CsGdCdTe3 (Cmcm) by PBE+U -> cell volume per atom 40 Å^3/atom; vs measured: volume = 37.29 Å³/atom (293 K, diffraction)